Computed values

Crystal & Space group & Case & lab value & Theory & Remark & Result \\
\hline
Cs3KLi2P2 & Pm & +3.38% shear strain between [001] and [010] & - & BEEF-vdW & - & strain energy per atom 0.767 meV atom⁻¹; τ 0.192 GPa \\
Cs2Ge2O3 & R-3m & - & - & DFT-LDA & - & lowest optical phonon frequency at Γ (imaginary shown as negative) -45.69 cm⁻¹ \\
LaGaO2S & P4mm & - & - & r2SCAN+rVV10 & - & CBM effective mass 0.24 m_0 \\
RbGdIn$_2$I$_6$ & R3 & - & - & DFT (PBEsol) & - & formation energy from the elements -1.20 eV per atom \\
PtTe2 & P-3m1 & -1% uniaxial strain along [11-20] & unstrained PtTe2 (P-3m1): volume = 24.43 Å³/atom (diffraction) & DFT (PBEsol) & doubtful: it relaxed to a cell whose proportions differ from the given one's by over 8% & volume 24.2 A^3/atom \\
NaSr$_2$AcTe$_2$Se$_2$ & P2/m & - & - & DFT (PBEsol) & - & shear sound speed (polycrystalline) 2.054 km s⁻¹; Debye characteristic temperature from elastic data 212.8 K \\
ordered Si$_{0.5}$Ge$_{0.5}$O$_2$ & P1 & - & - & r2SCAN meta-GGA & - & mass density 2.948 g/cm³; mean distance to the closest neighbouring atom 1.638 Å; unit cell dimension a 5.022 Å; cell parameter along the b axis 5.028 Å; c-axis length 8.403 Å; mean Ge–neighbor distance (4 nearest neighbors) 1.733 Å \\
TiFe4Pd & F-43m & - & - & r2SCAN meta-GGA & doubtful & total magnetic moment per atom 1.56 μB per atom \\
SrMgCu$_2$Ag$_2$ & P-3m1 & - & - & HSE06 hybrid DFT & without LO-TO splitting & maximum zone-center phonon frequency (no LO-TO splitting) 196 cm⁻¹ \\
Y2PdN2 & I4/mmm & - & - & HISS+SOC & doubtful & calculated E$_g$ 0.61 eV \\
TaV$_3$P$_2$ & I4mm & - & - & HSE06 hybrid DFT & without LO-TO splitting & maximum zone-center phonon frequency (no LO-TO splitting) 459 cm⁻¹ \\
Pt$_2$CuGa$_2$ & P-3m1 & - & - & HSE06 hybrid DFT & - & lowest optical phonon frequency at Γ (imaginary shown as negative) 82.25 cm⁻¹ \\